At the PET-OMat-S (machine-learned potential) level, Hf4ZrTa5Si6 (space group P3) (remark: without LO-TO splitting) shows a highest zone-center phonon frequency of 403 cm-1.
At the PBEsol level, CuPt-ordered InGaSb$_{2}$ (at a pressure of 1 GPa) (remark: without LO-TO splitting) shows a highest zone-center phonon frequency of 211 cm-1.
At the EAM (force field) level, Fe$_{2}$CoPt (space group Pmmm, #47) (remark: without LO-TO splitting) shows a highest zone-center phonon frequency of 280 cm-1.
According to MACE-MPA-0 (machine-learned potential), TaCrN$_{2}$ (space group P3m1, #156) (remark: without LO-TO splitting) has a highest zone-center phonon frequency of 561 cm-1.
According to PBEsol, LuYAl2O6 (space group P4/mmm) (remark: without LO-TO splitting) has a highest zone-center phonon frequency of 839 cm-1.
At the PET-OMat-S (machine-learned potential) level, AlBN2 (space group R3m) (+2% biaxial strain in the (0001) plane) (remark: without LO-TO splitting) shows a highest zone-center phonon frequency of 997 cm-1.
According to vdW-DF-C09, magnesium germanium nitride (space group R-3m, #166) ((0001) in-plane biaxial strain of +1%) (remark: without LO-TO splitting) has a highest zone-center phonon frequency of 648 cm-1.
At the rev-vdW-DF2 level, lead monoxide (space group Pmn2$_{1}$, #31) ((010) in-plane biaxial strain of -0.8%) (remark: without LO-TO splitting) shows a highest zone-center phonon frequency of 408 cm-1.
According to PET-OMat-S (machine-learned potential), MnFe$_{2}$PtCo$_{8}$ (space group Pmm2, #25) (remark: without LO-TO splitting) has a highest zone-center phonon frequency of 275 cm-1.
At the PBEsol level, sulvanite copper tantalum sulfide (remark: without LO-TO splitting) shows a highest zone-center phonon frequency of 414 cm-1. In the lab, Cu3TaS4 (P-43m) shows a highest zone-centre phonon of 413 cm⁻¹ (nanostructure, Raman).
At the PBE level, sodium auride (space group Fd-3m, #227) (in the NaIn lattice) (remark: without LO-TO splitting) shows a highest zone-center phonon frequency of 135 cm-1.
According to r²SCAN, hexagonal-diamond germanium (+3% [11-20] uniaxial strain) (remark: without LO-TO splitting) has a highest zone-center phonon frequency of 296 cm-1. In the lab, unstrained Ge (4-layer polytype, P63/mmc) shows a highest zone-centre phonon of 299 cm⁻¹ (powder, Raman).
According to SevenNet-l3i5 (machine-learned potential), K$_{5}$ClBr$_{4}$ (space group I4/mmm, #139) (remark: without LO-TO splitting) has a highest zone-center phonon frequency of 148 cm-1.
At the PET-MAD-S 1.6+D3(BJ) (machine-learned potential) level, zinc-blende aluminum antimonide (remark: without LO-TO splitting) shows a highest zone-center phonon frequency of 311 cm-1. Experimentally, AlSb (F-43m) has a highest zone-centre phonon of 319 cm⁻¹ (infrared reststrahlen reflectivity).
At the PBEsol level, B1 scandium monosulfide ((110) in-plane biaxial strain of -0.75%) (remark: without LO-TO splitting) shows a highest zone-center phonon frequency of 341 cm-1.
According to PBEsol, Ag$_{3}$Sn (space group Pm-3m, #221) (in the Pt$_{3}$Sn lattice) (remark: without LO-TO splitting) has a highest zone-center phonon frequency of 202 cm-1.
According to PET-MAD-S 1.6 (machine-learned potential), GeSn$_{4}$SeTe$_{4}$ (space group I4mm, #107) (remark: without LO-TO splitting) has a highest zone-center phonon frequency of 142 cm-1.
According to SevenNet-l3i5 (machine-learned potential), ScAlP2 (space group P4/mmm) (remark: without LO-TO splitting) has a highest zone-center phonon frequency of 319 cm-1.
According to LDA, ZnSc2SiO6 (space group I4/m) (remark: without LO-TO splitting) has a highest zone-center phonon frequency of 921 cm-1.
According to PET-MAD-S 1.6 (machine-learned potential), Zr6CN3 (space group R3) (remark: without LO-TO splitting) has a highest zone-center phonon frequency of 566 cm-1.
At the PET-MAD-S 1.6 (machine-learned potential) level, BaAg$_{4}$La (space group F-43m, #216) (remark: without LO-TO splitting) shows a highest zone-center phonon frequency of 148 cm-1.
At the PET-OMat-S (machine-learned potential) level, VAl (space group P-6m2, #187) ((0001) in-plane biaxial strain of +4.5%) (remark: without LO-TO splitting) shows a highest zone-center phonon frequency of 364 cm-1.
At the r²SCAN level, Cd$_{4}$S$_{3}$Se (space group Pm, #6) (remark: without LO-TO splitting) shows a highest zone-center phonon frequency of 291 cm-1.
At the PET-OMat-S (machine-learned potential) level, Cd$_{3}$ZnS$_{4}$ (space group P-43m, #215) (remark: without LO-TO splitting) shows a highest zone-center phonon frequency of 282 cm-1.
According to r²SCAN, lead manganite (space group P6$_{3}$/mmc, #194) (remark: without LO-TO splitting) has a highest zone-center phonon frequency of 692 cm-1.
At the PBEsol level, tungsten phosphide (space group P-6m2, #187) (remark: without LO-TO splitting) shows a highest zone-center phonon frequency of 405 cm-1.
According to SevenNet-l3i5 (machine-learned potential), Sc$_{2}$PbSnO$_{6}$ (space group R-3, #148) (remark: without LO-TO splitting) has a highest zone-center phonon frequency of 643 cm-1.
According to PBEsol, In$_{2}$CS (space group R3m, #160) (remark: without LO-TO splitting) has a highest zone-center phonon frequency of 528 cm-1.
At the PET-OMat-S (machine-learned potential) level, In$_{2}$Ga$_{3}$AlP$_{6}$ (space group Cm, #8) (remark: without LO-TO splitting) shows a highest zone-center phonon frequency of 413 cm-1.
According to PET-MAD-S 1.6+D3(BJ) (machine-learned potential), YScGaN3 (space group Pmmm) (remark: without LO-TO splitting) has a highest zone-center phonon frequency of 687 cm-1.
According to PBE, RbBiO$_{2}$ (space group R-3m, #166) (remark: without LO-TO splitting) has a highest zone-center phonon frequency of 378 cm-1.
At the MACE-MPA-0 (machine-learned potential) level, MgIr$_{6}$Ga$_{6}$ (space group P6/mmm, #191) (remark: without LO-TO splitting) shows a highest zone-center phonon frequency of 267 cm-1.